## Sn3TeSe5 in P31m
PET-MAD-S 1.6 (machine-learned potential) results
incompressibility: 23 GPa

## Ta2CrC2 in R-3m
LDA results
remark: doubtful: it includes the strain energy of another functional's geometry
E_f: -0.34 eV atom⁻¹

## hcp La in P63/mmc, -1.6% biaxial strain in the (0001) plane
r2SCAN results
remark: doubtful
E_strain: 2.876 meV/atom

## AlInB2Sb4 in P222
WC results
D(E) averaged from about 0.2 eV below to about 0.2 eV above E_F: 0.384 states/eV per atom

## spinel cadmium chromium selenide
HSEsol results
calculated band gap: 1.24 eV
measured: band gap = 1.16 eV (20 K)

## Li3FeNi2O6 in C2/m
PBE+U results
magnetic moment: 0.58 Bohr magnetons per atom

## Na2BiSbO6 in R3, (0001) biaxial strain, ε_∥ = +1%, ε_⊥ = 0
SCAN results
effective mass of electrons: 0.44 m₀

## Cu2ZnO4 in I41/a, ε_biax = +0.5% in the (110) plane
PET-OMAD-S (machine-learned potential) results
volume: 10.2 A^3/atom

## NbWS3Te in P3m1, ε_biax = -1.6% in the (0001) plane
rev-vdW-DF2 results
D(E) averaged from about 0.2 eV below to about 0.2 eV above E_F: 0.478 states/eV per atom

## ordered Hf0.25Ti0.75O2 in Immm, ε_[010] = -1%, uniaxial
MACE-MPA-0+D3(BJ) (machine-learned potential) results
volume: 10.9 A^3/atom

## nickel arsenide (NiAs) in F-43m
r2SCAN results
D(E) averaged from about 0.2 eV below to about 0.2 eV above E_F: 0.774 states/eV per atom
total energy with respect to the P63/mmc structure: 326.0 meV/atom

## cadmium indium selenide (CdIn2Se4) in Aem2
PBEsol results
mass density: 5.533 g/cm^3
mean distance to the closest neighbouring atom: 2.591 Å
a: 8.276 Å
b: 8.255 Å
length of lattice vector c: 11.56 Å
measured: CdIn2Se4 (tetragonal pseudocubic, P-42m): density = 5.54 g/cm³

## MnCuTe2 in P-3m1, +1.5% shear strain between [11-20] and [0001]
PBE results
mean distance to the closest neighbouring atom: 2.793 Å
shortest Cu nearest-neighbour distance: 2.784 Å
largest Cu–ligand distance in the first coordination shell: 2.963 Å

## Cs2Ni3CrF12 in R-3m
PBE+U results
maximum site-projected spin moment: 2.850 μ_B

## NiCoB2 in Pmn21
r2SCAN+rVV10 results
D(E) averaged from about 0.2 eV below to about 0.2 eV above E_F: 0.429 states/eV per atom

## α-hafnium
PBEsol results
volume: 21.6 A^3/atom
measured: volume = 22.35 Å³/atom (diffraction)

## AgSb2Au in Cmmm
PBE results
volume: 23.8 A^3/atom

## defect chalcopyrite HgAl2Te4, external pressure of 4 GPa
LDA results
hole effective mass (harmonic mean over directions): 0.221 m₀

## ordered In0.5Al0.5Sb in R3m, shear strain of +6.75% between the [11-20] and [0001] directions
PBE+D3 results
E_strain: 10.15 meV/atom
shear stress τ: 1.470 GPa

## ordered Sn0.5Si0.5C in P-4m2
LDA results
calculated band gap: 1.12 eV

## MgZn5O6 in P3m1, ε_biax = +1.6% in the (10-10) plane
PBE results
remark: doubtful: the differences between the cells may be largely numerical noise or rounding
hole effective mass (harmonic mean over directions): 0.576 m₀

## YHfC2 in R-3m
PET-MAD-S 1.6 (machine-learned potential) results
remark: without LO-TO splitting
maximum zone-center phonon frequency (no LO-TO splitting): 585 cm⁻¹

## Cd2In3GaO8 in R-3m, ε_biax = -0.8% in the (0001) plane
PBE results
relative change in the (0001) interplanar spacing: 0.695 %

## In2GaS4 in P3m1
vdW-DF-C09 results
D(E) averaged from about 0.2 eV below to about 0.2 eV above E_F: 0.441 states/eV per atom